First-principles data

compound, symmetry, case, functional, remark, atomic volume [A^3/atom], experiment
Al2Se2Te, R3m, -, rev-vdW-DF2, -, 23.5, -
MgGa2PbO6, R-3, at 3 GPa, PET-OMat-S (machine-learned potential), -, 12.0, -
CaGa5, F-43m, at 2 GPa, PET-MAD-S 1.6 (machine-learned potential), -, 19.0, -
purple plague (AuAl2), -, -1% uniaxial strain along [111], PBEsol, -, 17.9, unstrained AuAl2 (Fm-3m): volume 18.00 Å³/atom (diffraction)
Li2TaNbO6, R-3, +2% biaxial strain in the (0001) plane, PBEsol, -, 10.8, -
Co9WV2, "R3m, #160", -, PBE, -, 11.1, -
Na6S5O, "P3, #143", -, WC, -, 21.7, -
Sn, P4/nmm, -2% uniaxial strain along [001], PBEsol, -, 28.0, unstrained Sn (I41/amd): volume 27.05 Å³/atom (diffraction)
rutile-type silica, -, -, PET-OMat-S (machine-learned potential), -, 8.0, volume 7.79 Å³/atom (diffraction)
Hf8O13, R-3, -, PBE, -, 14.1, -
Co4ZrSrGe4, "C2/m, #12", +1.5% biaxial strain in the (010) plane, SevenNet-l3i5 (machine-learned potential), -, 16.1, -
NbTa2CN2, "Pm, #6", -, r²SCAN, -, 11.7, -
TaVO4, "Cmmm, #65", +0.5% biaxial strain in the (100) plane, PET-OMat-S (machine-learned potential), -, 11.6, -
K2AgFeF6, Fm-3m, +1% uniaxial strain along [111], CHGNet 0.3.0 (machine-learned potential), not the ground state, 16.8, -
YLuO3, "P3m1, #156", -, PW91, -, 13.3, -
ScGa3O6, Cm, +2.4% biaxial strain in the (001) plane, GFN1-xTB (tight binding), -, 10.7, -
LiRb2Te3, "Cmcm, #63", -, PBEsol, -, 41.1, -
fcc Ir, Fm-3m, at 5 GPa, r²SCAN, -, 14.1, Ir (Fm-3m) at ambient pressure: volume 14.15 Å³/atom (diffraction)
CsCl-type nickel monoaluminide, -, -, PET-OMat-S (machine-learned potential), -, 12.0, volume 11.96 Å³/atom (diffraction)
BST50 (BaSrTi2O6), "P4mm, #99", +1.5% biaxial strain in the (001) plane, optB88-vdW, doubtful: the cell isn't fully relaxed, 12.9, -
orthorhombic palladium monosilicide, -, +0.75% biaxial strain in the (001) plane, PBE, -, 15.2, unstrained PdSi (Pnma): volume 14.51 Å³/atom (diffraction)
TiHf2N3, "I4/mmm, #139", -, PET-OMat-S (machine-learned potential), -, 11.1, -
PI3, R-3, at 8 GPa, r²SCAN+D3(BJ), -, 27.9, -
3C-SiC, F-43m, -, LDA, -, 10.2, volume 10.35 Å³/atom (diffraction)